Calculations on neutral Li at an interstitial site in AlGa2N3 (P63mc) (supercell of 48 atoms) with r²SCAN yield a computed widest gap near the Fermi level of 2.817 eV and a computed gap between filled and empty levels of 0.000 eV. When AlGa2N3 (alloy, P63mc) is measured, the band gap is 4.09 eV (film, photoluminescence peak).
Calculations on Ga2InN3 (Cm) with PBEsol yield a computed widest gap near the Fermi level of 0.632 eV and a computed gap between filled and empty levels of 0.632 eV.
With LAK, we obtain for a neutral P-on-Al antisite in AlAsGa2P2 (P3m1) (supercell of 24 atoms) a computed widest gap near the Fermi level of 0.651 eV and a computed gap between filled and empty levels of 0.000 eV.
With HSE06@PBE, we obtain for neutral O at an interstitial site in ordered Ge0.5Si2.5N4 (I-4) (supercell of 28 atoms) a computed widest gap near the Fermi level of 4.685 eV and a computed gap between filled and empty levels of 4.685 eV.
Calculations on the neutral O self-interstitial in ordered Ge0.25Si0.75O2 (Cmmm) (supercell of 24 atoms) with rSCAN yield a computed widest gap near the Fermi level of 4.213 eV and a computed gap between filled and empty levels of 4.213 eV.
Calculations on Sn incorporated on the Ga sublattice (site 5 of 6) in ordered GaP0.5As0.5 (Cm) (8.33% Sn-doped) with rSCAN yield a computed widest gap near the Fermi level of 1.180 eV and a computed gap between filled and empty levels of 0.000 eV. Measurements on undoped GaP0.5As0.5 (alloy, F-43m) find a band gap of 2.05 eV.
With PBE, we obtain for B incorporated on the C sublattice in CLi (Immm) (-1.5% biaxial strain in the (100) plane, 1/16 doping) a computed widest gap near the Fermi level of 1.733 eV and a computed gap between filled and empty levels of 0.786 eV.
With PBEsol, we obtain for S incorporated on the N sublattice (site 3 of 4) in alpha-Ge3N4 (1 out of 16) a computed widest gap near the Fermi level of 1.397 eV and a computed gap between filled and empty levels of 0.000 eV.